## C15 ZrZn$_2$, ε_[001] = -2%, uniaxial
DFT-LDA results
calculated band gap: 0.00 eV
expt.: unstrained ZrZn2 (cubic Laves, MgCu2 type, Fd-3m): band gap 0 eV (a metal, no gap)

## SrGaGeH (space group P3m1), same cell size and shape as BaGaGeH
HSE06@PBE results
calculated band gap: 0.70 eV

## Ga4P3As (space group P-4m2)
HSE06@PBE results
calculated band gap: 2.04 eV
expt.: GaP0.75As0.25 (alloy, F-43m): band gap 2.12 eV (300 K, indirect, single-crystal epitaxial film, optical measurement)

## HfSiC$_2$ (space group P3m1)
AM05 results
calculated band gap: 1.22 eV

## GaBP$_2$ (space group P3m1)
HSE06@PBE results
calculated band gap: 1.03 eV

## VTaN$_2$ (space group Imm2), same cell size and shape as VWN$_2$
GGA-PBEsol results
calculated band gap: 0.00 eV

## AlZrCSi (space group P4/mmm)
GGA-PBEsol results
calculated band gap: 0.00 eV

## rutile SnO$_2$, (001) in-plane biaxial strain of +2.25%, no out-of-plane cell relaxation
HSE06@PBE results
calculated band gap: 2.32 eV
expt.: unstrained SnO2 (tetragonal, P42/mnm): band gap 3.6 eV

## CaRh$_2$P$_2$ (space group I4/mmm), same cell size and shape as BaRh$_2$P$_2$
GGA-PBEsol results
calculated band gap: 0.00 eV

## B$_2$NP (space group P3m1), ε_[1$\bar{1}$00] = +1.6%, uniaxial
HSE06@PBE results
calculated band gap: 1.06 eV

## half-Heusler HfPtGe (space group F-43m), +0.8% uniaxial strain along [001]
HSE06@PBE results
calculated band gap: 1.35 eV

## rock-salt NaBr (space group Fm$\bar{3}$m)
WC results
calculated band gap: 4.06 eV
expt.: band gap 7.5 eV (NaCl structure, approximate value)

## Ca$_2$Ge (space group Fm$\bar{3}$m)
GW (G₀W₀@PBE) results
calculated band gap: 1.13 eV

## T2-MgAl$_2$C$_2$ (space group P$\bar{3}$m1)
r²SCAN results
calculated band gap: 2.12 eV

## LiZnN (space group F-43m), at 5 GPa
HSE03 results
calculated band gap: 1.94 eV
expt.: LiZnN (F-43m) at ambient pressure: band gap 1.91 eV (at an unstated temperature)

## tetragonal ZrH$_2$, under an applied pressure of 8 GPa
GGA-PBEsol results
calculated band gap: 0.00 eV

## TlSbO$_3$ (space group R$\bar{3}$)
HSE06@PBE results
calculated band gap: 3.19 eV

## BeCdSSe (space group P3m1), -3.6% biaxial strain in the (0001) plane, other dimensions held
SCAN results
calculated band gap: 1.20 eV

## Mg$_3$Sb$_2$ (space group P$\bar{3}$m1), under an applied pressure of 1 GPa
revTPSS results
calculated band gap: 0.21 eV
expt.: Mg3Sb2 (hexagonal, P-3m1) at ambient pressure: band gap 0.82 eV

## L12 Pd3Sn (space group Pm-3m)
HSE03 results
calculated band gap: 0.00 eV

## wurtzite AlN (space group P63mc), -0.75% biaxial strain in the (0001) plane
GW (G₀W₀@PBE) results
calculated band gap: 5.82 eV
expt.: unstrained AlN (2H, P63mc): band gap 6.2 eV (300 K)

## cooperite (PtS), (001)-plane biaxial strain: -4.5%
r2SCAN+rVV10 results
calculated band gap: 0.47 eV
expt.: unstrained PtS (P42/mmc): optical gap 0.8 eV (298 K)

## hcp Cd, [0001]–[11$\bar{2}$0] shear strain: +1.5%
PBEsol+SOC results
calculated band gap: 0.00 eV
expt.: unstrained Cd (P63/mmc): band gap 0 eV (a metal, no gap)

## perovskite KMgF$_3$ (space group Pm$\bar{3}$m)
HSE results
calculated band gap: 9.53 eV